First-principles data

| Crystal | Symmetry | Case | expt. | Method | Remark | Volume per atom [Å3/atom] |
|---|---|---|---|---|---|---|
| layered perovskite potassium tetrafluoronickelate(II) | - | - | volume 14.99 Å³/atom (diffraction) | PBEsol | - | 14.7 |
| titanium dioxide-B | - | -3% uniaxial strain along [010] | unstrained TiO2 (P42/mnm): volume 10.38 Å³/atom (diffraction) | r2SCAN | - | 11.8 |
| hexagonal Hf$_7$ZrN$_8$ | P$\bar{6}$m2 | -1% biaxial strain in the (10-10) plane | - | PBEsol | - | 11.2 |
| trigonal SnZnO$_2$ | P3m1 | - | - | MACE-MPA-0 (machine-learned potential) | doubtful: it relaxed to a cell whose proportions differ from the given one's by over 8% | 17.1 |